DFT results

[r2SCAN+rVV10] silver lead cadmium telluride (Ag2PbCdTe4) (I-4): formation energy = -0.2 eV/atom
[r2SCAN] magnesium aluminum oxide (MgAl10O16) (R3m): formation energy = -3.3 eV/atom
[r2SCAN] V3Co intermetallic (Fm-3m): formation energy = -0.1 eV/atom
[PBEsol] SrCeBiAuO6 (Pm): formation energy = -2.0 eV/atom
[r2SCAN+rVV10] GeV2O7 (R-3c): formation energy = -2.3 eV/atom
[r2SCAN+U] Mn2O(AsO4) (C2/c): formation energy = -1.8 eV/atom
[r2SCAN+rVV10] manganese iron antimonide (Mn4Fe3Sb3) (P-3m1): formation energy = -0.1 eV/atom
[r2SCAN] indium niobium nitride (InNb2N3) (P-6m2), non-spin-polarized: formation energy = -0.8 eV/atom
[r2SCAN+rVV10] silver selenide (Ag4Se) (I4/m): formation energy = 0.0 eV/atom
[r2SCAN] barium cobalt sulfide (Ba4CoS5) (P4/mmm): formation energy = -1.7 eV/atom
[r2SCAN+rVV10] AsSe2 (P21): formation energy = -0.1 eV/atom
[r2SCAN+U] gallium molybdenum oxide (Ga2MoO6) (P4_2/mnm): formation energy = -2.0 eV/atom
[HSE06] Ge3ReO8 (Pmn21): formation energy = -1.6 eV/atom
[r2SCAN+U] silver hafnium vanadium oxide (Ag2HfVO5) (Pna2_1): formation energy = -2.2 eV/atom
[r2SCAN+rVV10] nickel copper gallium germanide (Ni3CuGaGe3) (Pm): formation energy = -0.2 eV/atom
[r2SCAN] barium titanium technetium oxide (Ba5Ti2Tc2O13) (Cmcm): formation energy = -2.9 eV/atom
[r2SCAN+rVV10] Cu2Hg2SnSe5 (P1): formation energy = -0.2 eV/atom
[r2SCAN] Al2ZrO5 (Cmcm): formation energy = -3.4 eV/atom
[r2SCANh] Ag2RhCO2F6 (P-1): formation energy = -1.5 eV/atom
[SCAN] cesium barium iodide (Cs4BaI6) (R-3c): formation energy = -1.8 eV/atom
[r2SCAN] Al2SiO5 (C2/c): formation energy = -3.0 eV/atom; vs expt.: Al2SiO5 (Pnma): formation enthalpy = -2590 kJ/mol, or -3.35 eV/atom (298.15 K, solution calorimetry and heat capacities)
[r2SCAN] doubly ordered perovskite NaLaMgWO6 (P2_1): formation energy = -2.9 eV/atom
[r2SCAN+U+rVV10] copper rhenium oxide (Cu3Re2O10) (P-1): formation energy = -1.3 eV/atom
[r2SCAN] Mn6IrAl (Amm2): formation energy = -0.3 eV/atom
[r2SCAN+rVV10] scandium selenide (Sc3Se5) (C2): formation energy = -1.8 eV/atom
[r2SCAN+rVV10] yttrium tin tantalum nitride (YSn2TaN4) (P1): formation energy = -0.9 eV/atom
[r2SCAN] magnesium molybdenum nitride (Mg3MoN4) (Pmmn): formation energy = -0.7 eV/atom
[r2SCAN] MnFe4SiB2 (I4/mcm): formation energy = -0.3 eV/atom
[r2SCAN] W3Sn2 intermetallic (P-3m1): formation energy = 0.1 eV/atom
[r2SCAN] BaCo4Pt2 intermetallic (C2/m): formation energy = -0.3 eV/atom
[r2SCAN] TiSi (titanium monosilicide) (I4_1/amd): formation energy = -0.8 eV/atom; vs expt.: TiSi (Pnma): formation enthalpy = -145 kJ/mol (direct reaction calorimetry)
[r2SCAN+U] copper iron titanium oxide (Cu4FeTiO6) (P-1): formation energy = -1.5 eV/atom